Compound & Space group & Method & Remark & E$_{form}$ [eV atom⁻¹] & measured \\
\hline
tetragonal CaHgC$_{4}$N$_{4}$S$_{4}$ & No. 82 & PBEsol & - & -0.1 & - \\
orthorhombic LaGe$_{5}$ & No. 71 & PET-OMAD-S (machine-learned potential) & - & -0.3 & - \\
monoclinic Au$_{2}$SrBa$_{3}$O$_{4}$Cl$_{2}$ & No. 8 & PBEsol & - & -2.1 & - \\
orthorhombic NiIrTa & No. 44 & HSE06 & - & -0.5 & - \\
rhombohedral ZnCdSSe & No. 160 & r2SCAN & - & -0.8 & - \\
cubic VW & No. 221 & PBEsol & - & -0.1 & - \\
tetragonal HgLi$_{2}$SiTe$_{4}$ & No. 121 & r2SCAN & - & -0.5 & - \\
trigonal Zr$_{4}$Te$_{7}$Se & No. 156 & r²SCAN+rVV10 & doubtful: it includes the strain energy of another functional's geometry & -1.1 & - \\
tetragonal La$_{2}$Cd$_{2}$Sb$_{2}$N & No. 139 & mBEEF & - & -0.7 & - \\
trigonal PbAlTe$_{3}$ & No. 162 & r²SCAN+rVV10 & - & -0.2 & - \\
Ba2Cu3S5 & Cmmm & r2SCAN & - & -1.1 & - \\
trigonal MoSi$_{5}$Sn$_{6}$ & No. 156 & PBEsol & - & 0.4 & - \\
orthorhombic Co$_{3}$Mo & No. 59 & PBEsol & - & -0.1 & Co3Mo (P63/mmc): formation enthalpy = -21.2 kJ/mol, or -0.05493 eV/atom (298 K, solid-electrolyte emf data) \\
monoclinic CuCdSr$_{4}$P$_{2}$As$_{2}$ & No. 6 & LDA & - & -0.8 & - \\
AuCuAl & Ama2 & r2SCAN & - & -0.3 & - \\
tetragonal SnAu$_{6}$W & No. 123 & r2SCAN & - & 0.3 & - \\
trigonal Sn$_{2}$VS$_{2}$Se$_{4}$ & No. 156 & rVV10 & - & -0.4 & - \\
hexagonal SnAlNb$_{4}$C$_{2}$ & No. 187 & optB88-vdW & doubtful: it includes the strain energy of another functional's geometry & -0.5 & - \\
orthorhombic ZnNb$_{2}$Ti$_{3}$ & No. 65 & WC & doubtful: it includes the strain energy of another functional's geometry & 0.0 & - \\
tetragonal ZnCd$_{2}$MgTe$_{4}$ & No. 111 & r2SCAN & - & -0.7 & - \\
ZnMgPtSb & F-43m & r2SCAN & - & -0.2 & - \\
Fe3MnB2 & Fmm2 & r2SCAN & - & -0.2 & - \\
tetragonal GaPbTi$_{2}$Zr$_{2}$ & No. 107 & r2SCAN & - & -0.4 & - \\
tetragonal GaPt$_{6}$Hf & No. 123 & r2SCAN & - & -0.8 & - \\
tetragonal Ba$_{3}$SrS$_{4}$ & No. 123 & PBEsol & - & -2.1 & - \\
rhombohedral Sn$_{3}$H$_{12}$GaN & No. 160 & rVV10 & - & 0.2 & - \\
rhombohedral ZnPdMgSr & No. 160 & MACE-MPA-0 (machine-learned potential) & - & -0.5 & - \\
ZrVSe4 & C2/m & r²SCAN+rVV10 & - & -1.2 & - \\
Co4Ti3Ni & Im-3m & optB88-vdW & doubtful: it includes the strain energy of another functional's geometry & -0.4 & - \\
CuAgCdSnSTe3 & P1 & HSE06 & - & -0.4 & - \\
tetragonal IrPtBaGe$_{2}$ & No. 119 & r²SCAN+SOC & - & -0.7 & - \\
trigonal GeP & No. 164 & RPA@r²SCAN & doubtful: it includes the strain energy of another functional's geometry & 0.0 & GeP (C2/m): formation enthalpy = -21 kJ/mol (298.15 K) \\